DFT results

Crystal; Symmetry; Case; Method; Result; observed
MnGe2; I4/mcm; -; MACE-MPA-0 (machine-learned potential); formation energy -0.04 eV per atom; -
Mg6PbO8; Fm-3m; -; vdW-DF-cx; volume 11.1 Å³ per atom; -
MoSn3S6Se2; C2/m, #12; -; SCAN+rVV10; density of states within about 0.4 eV of the Fermi level 0.465 states/eV per atom; -
C5H7N11O6; P-1, #2; under 4 GPa; SCAN+rVV10; volume 8.3 Å³ per atom; C5H7N11O6 (P-1) at ambient pressure: volume 9.97 Å³/atom (150 K, diffraction)
Eu2SiN2O2; P-3m1; at 2 GPa; GGA-PBEsol; magnetic moment 1.71 μB per atom; -
AgCu2Al4; R-3m, #166; -; EAM (force field); volume 15.5 Å³ per atom; -
TaPt6Ga; P4/mmm, #123; -; GGA-PBEsol; bulk modulus 263 GPa; -
NiIrGe2; P21/c; -2.25% biaxial strain in the (001) plane; PET-OMat-S (machine-learned potential); "energy relative to the unstrained cell 10.60 meV/atom; mean in-plane stress, positive in tension -5.260 GPa"; -